DFT results

Calculations on HfSn3O8 [P2/m] with PBE yield a lattice constant a of 4.846 Å, a lattice constant b of 3.233 Å and a lattice constant c of 9.689 Å.
With r²SCAN, we obtain for the (11-20) surface of AlGaNP [P3m1] (8.7 Å thick layer) (remark: doubtful: it includes the strain energy of another functional's geometry) a surface energy of 0.4 J/m².
Calculations on neutral H in an interstitial position in rutile manganese(II) fluoride (supercell size: 24 atoms) with PBE0 (remark: doubtful) yield a largest spin moment on one atom of 4.631 μB.
With PBEsol, we obtain for SiGe3As4O2 [P1] a density of 4.644 g/cm³, a mean distance to the nearest neighbour of 2.023 Å, a lattice constant a of 6.102 Å, a lattice constant b of 6.132 Å, a lattice constant c of 6.245 Å and a mean distance from Si to its nearest neighbour of 1.656 Å.
With PBEsol, we obtain for the (11-20) surface of TiCeS2 [R-3m] (7.5 Å thick layer) a surface energy of 1.1 J/m².
With PBEsol+D3(BJ), we obtain for CNH6F [R3m] a volume of 8 Å³ per atom.
Calculations on the (001) surface of rock-salt SrO [Fm-3m] (13.0 Å film) with PBE yield an ionization potential of 3.6 eV.
With EAM (force field), we obtain for the (0001) surface of 4H hexagonal silver (16.9 Å thick layer) a surface energy of 0.6 J/m². In the lab, Ag (Fm-3m) shows a mean surface energy of 1.14 J/m² (crystal-vapour).
Calculations on the (0 1 0) surface of NiTiGe [Pnma] (7.5 Å thick layer) with PBE yield a calculated band gap of 0.0 eV.
With PBE, we obtain for the (11-20) surface of In5P4As [R3m] (6.4 Å thick layer) a calculated smallest direct gap of 0.924 eV.
Calculations on substitutional Se on the Sb site in In3As2Sb [I-4m2] (on 1 of 5 sublattice sites) with SevenNet-0+D3(BJ) (machine-learned potential) yield a substitution energy of -0.8 eV.
With LDA, we obtain for a 2D sheet of Sb3GaSe4Te2 [Cm] (2-layer-thick film) (remark: doubtful) a work function of 5.0 eV.
With r²SCAN, we obtain for neutral Fe on the Cr site in iron chromium sulfide [Fd-3m] (28-atom cell, μi = μi(pure element)) (remark: doubtful: it includes the strain energy of another functional's geometry) a defect formation energy of 1.4 eV.
With MACE-MPA-0 (machine-learned potential), we obtain for germanium a bulk modulus of 74 GPa. Experimentally, it has a bulk modulus of 77.2 GPa (diamond, 298 K).
With PET-OMAD-S+D3(BJ) (machine-learned potential), we obtain for a 2D sheet of m-gallium telluride (2-layer-thick film) a cleavage energy of 0.5 J/m².
With PBE+D3, we obtain for zinc-blende CdS [F-43m] a volume of 25 Å³ per atom. In experiments on it, the volume is 24.81 Å³/atom (diffraction).